Simulation summary

Bi₂O₃ (bismuth trioxide) [#43] | GGA-PBEsol | computed minimum direct band gap 1.844 eV [lab value: Bi2O3 (β, tetragonal, P-421c): band gap 2.58 eV]
Si2GeO6 [C222] | mBJ | computed minimum direct band gap 7.522 eV
cubic boron monophosphide, -1% strain applied along the [111] axis | GW (G0W0@PBE) | computed minimum direct band gap 4.209 eV [lab value: BP (F-43m): smallest direct gap 4.25 eV (film, photo- and electroreflectance)]
InAlN₂ [#156] | GW (G0W0@LDA) | computed minimum direct band gap 2.016 eV [lab value: Al0.5In0.5N (alloy, wurtzite, P63mc): optical gap 2.56 eV (film, sputtered on sapphire, degenerate n-type 10^20-10^21 cm-3, Burstein-Moss shifted)]
Ba₂LaAg₅S₆ [#12] | HSE06@PBE | computed minimum direct band gap 2.607 eV
CdTe (cadmium(II) telluride) | PBE0 | computed minimum direct band gap 1.968 eV [lab value: band gap 1.56 eV (zincblende, 300 K)]
Ag₂Se (silver(I) selenide) [#225] | PBEsol0 (remark: doubtful: the run may have ended in a false, metastable or unconverged electronic or spin state) | computed minimum direct band gap 0.521 eV [lab value: Ag2Se (orthorhombic, P212121): band gap 0.15 eV]
HgZnS₂ [#156], +0.8% strain applied along the [0001] axis | HSE06@PBE | computed minimum direct band gap 1.263 eV
Ba₂InNbO₆ (barium indium niobate) [#225] | BLYP | computed minimum direct band gap 3.478 eV
SnGeSeTe [R3m], +3% biaxial strain in the (0001) plane, other dimensions held | B3LYP | computed minimum direct band gap 1.099 eV
wurtzite cadmium(II) sulfide [#186] | GGA-PBEsol | computed minimum direct band gap 1.086 eV [lab value: band gap 2.42 eV (bulk)]
Zn₄InScO₇ [#194], lattice parameters set to Zn₄InGaO₇ values | LDA | computed minimum direct band gap 1.190 eV
tetragonal lanthanum oxide chloride [#129] | HSE06@PBE | computed minimum direct band gap 6.388 eV
Zn₃S₂Se [#156], biaxially strained by +4.5% in the (0001) plane, cell otherwise fixed | HSE06@PBE | computed minimum direct band gap 2.209 eV
AlGa₂P₃O₁₂ [#5], +1% strain applied along the [010] axis | HSE06@PBE | computed minimum direct band gap 6.652 eV
rock-salt lead(II) telluride | PBE0 | computed minimum direct band gap 1.637 eV [lab value: smallest direct gap 0.32 eV (rocksalt, 300 K, direct)]
rutile ZnF2 [P42/mnm], at 2.5 GPa | PBE+D3(BJ) | computed minimum direct band gap 3.541 eV [lab value: ZnF2 (P42/mnm) at ambient pressure: band gap 7.0 eV]
Na3OCl [Pm-3m], +1% biaxial strain in the (001) plane | HSE | computed minimum direct band gap 3.704 eV
cubic calcium difluoride, under biaxial strain of -1% in the (001) plane | GGA-PBE | computed minimum direct band gap 7.416 eV [lab value: unstrained CaF2 (Fm-3m): smallest direct gap 12.1 eV (far-UV reflectance)]
InGaO₃ [#148] | r²SCAN | computed minimum direct band gap 2.274 eV [lab value: InGaO3 (β-Ga2O3 type, C2/m): band gap 3.3 eV (approximate)]
Ga₃AlN₄ [#156], under biaxial strain of -0.5% in the (0001) plane | GW (G0W0@PBEsol) | computed minimum direct band gap 3.844 eV [lab value: Ga3AlN4 (alloy, P63mc): band gap 3.95 eV (film, 106 nm, 300 K, spectroscopic ellipsometry)]
GaS (gallium monosulfide) [#186] | rVV10 | computed minimum direct band gap 1.396 eV [lab value: GaS (hexagonal, P63/mmc): smallest direct gap 3.05 eV]
Ge₃Si₁₁ [#44], +3% strain applied along the [100] axis | optB88-vdW | computed minimum direct band gap 0.270 eV
gamma-trisilicon tetranitride [#227], under biaxial strain of -0.75% in the (001) plane | HSE06@PBE | computed minimum direct band gap 4.738 eV [lab value: unstrained Si3N4 (γ, spinel, Fd-3m): band gap 5.05 eV]